Simulation summary

NaCl-type tin arsenide, -1% [001] uniaxial strain by PBEsol → density 6.954 g/cm³, mean distance to the nearest neighbour 2.827 Å, shortest distance from Sn to its first shell of neighbours 2.827 Å, longest distance from Sn to its first shell of neighbours 2.859 Å, mean transverse strain 0.120 %
Ag1 Au1 I2 (space group I4/mcm, tetragonal) by r2SCAN → density 8.235 g/cm³, mean distance to the nearest neighbour 2.978 Å, lattice constant a 7.868 Å, lattice constant c 7.279 Å, mean distance from the Au site to its 14 nearest neighbours 3.574 Å
As2 B3 Sb1 (space group Imm2, orthorhombic) by PBEsol → density 5.619 g/cm³, mean distance to the nearest neighbour 2.094 Å, mean distance from As to its 4 nearest neighbours 2.085 Å, mean distance from Sb to its 4 nearest neighbours 2.242 Å
ordered Zn<sub>0.25</sub>Hg<sub>0.75</sub>Te (space group P-43m, cubic) by PBEsol → density 7.421 g/cm³, mean distance to the nearest neighbour 2.715 Å, lattice constant a 6.411 Å, mean distance from Zn to its 4 nearest neighbours 2.653 Å, mean distance from Hg to its 4 nearest neighbours 2.819 Å
Be1 Cd1 Te3 Zn1 (space group P3m1, trigonal) by PBEsol → density 5.642 g/cm³, mean distance to the nearest neighbour 2.562 Å, lattice constant a 4.270 Å, lattice constant c 10.62 Å, mean distance from the Be site to its 4 nearest neighbours 2.527 Å
CdZnTe2 (space group P-4m2) by PBEsol → density 5.796 g/cm³, mean distance to the nearest neighbour 2.686 Å, lattice constant a 4.428 Å, lattice constant c 6.326 Å, mean distance from the Te site to its 4 nearest neighbours 2.723 Å
CsCl-type RhIn by PBEsol → density 11.19 g/cm³, mean distance to the nearest neighbour 2.759 Å, lattice constant a 3.185 Å, mean distance from the In site to its 8 nearest neighbours 2.759 Å; vs lab value: a = 3.196 Å (diffraction)
Ga1 N3 Sc1 Y1 (space group P3m1, trigonal) by PBEsol → density 5.870 g/cm³, mean distance to the nearest neighbour 2.237 Å, lattice constant a 3.231 Å, lattice constant c 7.686 Å, mean distance from the Y site to its 6 nearest neighbours 2.345 Å